Simulation summary

* Cd2AsI (P3m1, No. 156), ultrathin sheet, 1-layer slab: r²SCAN+D3(BJ) (remark: doubtful) ionization energy 4.4 eV
* Sb2SeTe2 (R3m), sheet, 2 layers: r²SCAN+D4 (remark: doubtful) ionization energy 5.4 eV
* 6H-cadmium(II) iodide (P-3m1, No. 164), ultrathin sheet, 2 monolayers: r²SCAN+D3(BJ) ionization energy 6.6 eV
* rock-salt SrS (Fm-3m), (001) surface, 12.1 Å film: DFT-LDA ionization energy 4.3 eV
* Li2VAlO4, (100) film, about 10 Å thick (on the ordered crystal's own axes): HSE03 ionization energy 4.2 eV
* zinc-blende CdTe (F-43m), (110) surface, 4.7 Å film: DFT-LDA ionization energy 5.6 eV; vs lab value: ionisation energy = 5.8 eV ((110) face)
* CdSbS2Br(010) (C2/m, No. 12), slab thickness = 7.8 Å: HSE06@PBE ionization energy 6.6 eV
* Bi2Sb2SeTe5 (Pm, No. 6), ultrathin sheet, 2 monolayers: PBE+D3(BJ) (remark: doubtful) ionization energy 5.0 eV
* Mg3ZnO4(11-20) (P3m1, No. 156), slab thickness = 6.6 Å: DFT (PBE) ionization energy 5.5 eV
* InAlPAs (R3m), (11-20) surface, 16.3 Å film: DFT (PBE) ionization energy 5.0 eV
* In2SeS(100) (Pmn21, No. 31), slab thickness = 4.0 Å: HSE06@PBE ionization energy 5.8 eV
* K2SnTe3(001) (Cmce, No. 64), slab thickness = 8.8 Å: DFT (PBE) ionization energy 5.3 eV